Crystal  Space group  Case  experiment  Theory  Remark  Result
Cs1 Na1 O3 Ti1  Cmcm  point defect Se_O (6-fold site), 1 in 24  -  LDA  doubtful: it includes the strain energy of another functional's geometry  substitution energy 4.4 eV
Rh2 Y1 Zn2  P4/mbm  -  -  r2SCAN  -  unit-cell parameter a 7.220 angstrom; c lattice constant 3.065 angstrom; density 8.844 g/cm^3; average nearest-neighbour interatomic distance 2.588 angstrom; minimum atomic pair distance r_min 2.441 angstrom
TaTe2 (tantalum ditelluride)  P-6m2  two-dimensional structure, 2 layers  -  LDA  -  E_vac − EF 5.3 eV
Fe4 In1 Zr3  C2/m  -  -  TM  -  calculated band gap Eg 0.0 eV
Ga2 Mn1 Rh3  P-3m1  -  -  HSEsol  -  calculated band gap Eg 0.0 eV
SrO2 (strontium peroxide)  Immm  (100) surface, 6.3 Å film  -  optB88-vdW  -  conduction band minimum below the vacuum level 1.6 eV
cubic barium disilicide  -  -  BaSi2 (P-3m1): volume = 25.20 Å³/atom (diffraction)  PBEsol  -  mean atomic volume 25 Å3/atom
Bi1 S2 Sc4  P2_1/m  point defect Pb_Bi, 1 in 4  -  r2SCAN  -  substitution energy 0.4 eV